Calculated properties

We ran LDA+U on Ti2TaVO8 (space group P1) and found that its calculated band gap is 0.7 eV.
We ran HSE06 on TaLi2SbN4 (space group C2/m) and found that its calculated band gap is 1.8 eV.
When Cs2Ge2I3Br3 (space group Cm) is calculated with LDA, the calculated band gap is 0.2 eV.
When the (110) surface of β-Y2Si2O7 (space group C2/m) (16.3 Å film) is calculated with GLLB-SC, the calculated band gap is 8.4 eV.
We ran r²SCAN on a (010)-oriented Al3Ni surface (space group P2_1/m) (4.3 Å thick film) and found that its calculated band gap is 0.0 eV. Measurements on bulk Al3Ni (Pnma) find a band gap of 0 eV (metallic, no gap).
When ZnCdSnMgO4 (space group Pmmm) is calculated with LDA, the calculated band gap is 0.0 eV.
When the (110) surface of TiTaGe2Si2 (space group F222) (8.4 Å film) is calculated with r²SCAN, the calculated band gap is 0.0 eV.
When a (100)-oriented tetragonal GeAs surface (16.8 Å thick film) is calculated with PBE, the calculated band gap is 0.0 eV. Measurements on bulk GeAs (monoclinic layered, C2/m) find a band gap of 0.8 eV (single crystal, 77 K, scanning tunnelling spectroscopy).
When a (101)-oriented Sn2Co surface (space group I4/mcm) (6.1 Å thick film) is calculated with r2SCAN+rVV10, the calculated band gap is 0.0 eV.
We ran r²SCAN on a (10-10)-oriented In2AlGa3N6 surface (space group P31m) (14.8 Å thick film) and found that its calculated band gap is 1.6 eV.
When Cu4CoIrMoW (space group Amm2) is calculated with r²SCAN, the calculated band gap is 0.0 eV.
We ran PBE on a (100)-oriented Ni2GeNb surface (space group Pmmn) (6.0 Å thick film) and found that its calculated band gap is 0.0 eV.